LDA run on δ-Al3Ni2 [P-3m1] finished: calculated band gap = 0.00 eV
HSE06 run on Ba2PbF6 [Immm], +1.6% (010) biaxial strain, out-of-plane dimension fixed (remark: without LO-TO splitting) finished: highest zone-center phonon = 296 cm-1
PBEsol run on CaZnGe [P63/mmc] finished: density of states within about 0.2 eV of the Fermi level = 0.206 states/eV per atom
PET-MAD-S 1.6 (machine-learned potential) run on Be2Hg2ZnS5 [I-4m2], -1.2% uniaxial strain along [110] finished: energy relative to the unstrained cell = 0.475 meV/atom, uniaxial stress, positive in tension = -0.670 GPa
r2SCAN run on smithsonite (ZnCO3) [R-3c], at 3 GPa finished: lattice constant a = 4.629 Å, lattice constant c = 14.77 Å, density = 4.557 g/cm³, mean distance to the nearest neighbour = 1.444 Å, shortest distance from C to its first shell of neighbours = 1.283 Å, longest distance from C to its first shell of neighbours = 1.283 Å [experiment: ZnCO3 (hexagonal, R-3c) at ambient pressure: density = 4.434 g/cm³; ZnCO3 (smithsonite, R-3c) at ambient pressure: a = 4.653 Å]
HSE06 run on Ba4Hf3O10 [I4/mmm], at 4 gigapascals finished: calculated smallest direct gap = 5.311 eV
r2SCAN run on Sc5In [P-62m] finished: resistivity at 300 K = 125.9 μΩ cm
PBEsol run on Ba2GeO4 [I4/mmm] finished: volume = 14.6 Å³/atom
PBEsol run on moncheite (PtTe2) finished: volume = 24.3 Å³/atom [experiment: volume = 24.43 Å³/atom (diffraction)]
LDA run on Cu2GeS4 [I-42m] finished: calculated band gap = 0.00 eV
r2SCAN run on BaNiO3 [P63mc], uniaxial [11-20] strain of +3%, laterally clamped (remark: doubtful; without LO-TO splitting) finished: highest zone-center phonon = 639 cm-1
r2SCAN run on MgCdO2 [R-3m] finished: lattice constant a = 3.140 Å, lattice constant c = 15.75 Å, density = 6.248 g/cm³, mean distance to the nearest neighbour = 2.192 Å, shortest distance from O to its first shell of neighbours = 2.141 Å, longest distance from O to its first shell of neighbours = 2.344 Å
HSE06 run on Ti3InSi2 [P4/mmm] (remark: doubtful: it includes the strain energy of another functional's geometry) finished: formation energy = -0.44 eV/atom
SCAN run on NbMo2Al [Ama2] finished: calculated band gap = 0.00 eV
HSE06 run on MnNi5Sn2N2 [I4/mmm] finished: formation energy = -0.12 eV/atom
r2SCAN run on YSbO4 [I41/a] (remark: without LO-TO splitting) finished: highest zone-center phonon = 734 cm-1